Calculated properties

CdRb3Cs3Br8 [R-3m] was studied in HSE, where its calculated min. direct gap equals 4.60 eV, its calculated energy gap including spin-orbit interaction equals 4.44 eV and its calculated minimum direct band gap with spin-orbit coupling equals 4.53 eV.

BaV2O14H2Se4 [P2_1/c] was studied in HSE, where its calculated min. direct gap equals 3.76 eV.

Within HSE, SrCa2P2O8 [R-3m] is found to have a calculated min. direct gap of 7.45 eV and a calculated energy gap including spin-orbit interaction of 7.44 eV.

ThSrP2 [R-3m] was studied in HSE, where its calculated min. direct gap equals 1.20 eV, its calculated energy gap including spin-orbit interaction equals 0.82 eV and its calculated minimum direct band gap with spin-orbit coupling equals 1.09 eV.

Within HSE, SnCa3Br8 [R-3m] is found to have a calculated min. direct gap of 4.17 eV, a calculated energy gap including spin-orbit interaction of 3.79 eV and a calculated minimum direct band gap with spin-orbit coupling of 4.09 eV.

wurtzite CdO [P6_3mc] was studied in HSE, where its calculated min. direct gap equals 1.11 eV, its calculated energy gap including spin-orbit interaction equals 1.09 eV and its calculated minimum direct band gap with spin-orbit coupling equals 1.09 eV. As measured, CdO (Fm-3m) has a smallest direct gap of 2.29 eV (polycrystal, Burstein-shifted, degenerate n-type, 0.9-1.6e20 electrons per cm3, photocurrent quantum-yield spectra) and an optical gap of 2.5 eV (direct).

Within HSE, AlCuBr3Cl [P1] is found to have a calculated min. direct gap of 4.30 eV and a calculated energy gap including spin-orbit interaction of 4.25 eV. In the lab, AlCuBr3Cl (alloy, P-42c) shows an optical gap of 4.39 eV (diffuse reflectance onset).

Within HSE, FrClF4 [Immm] is found to have a calculated min. direct gap of 5.53 eV, a calculated energy gap including spin-orbit interaction of 5.50 eV and a calculated minimum direct band gap with spin-orbit coupling of 5.50 eV.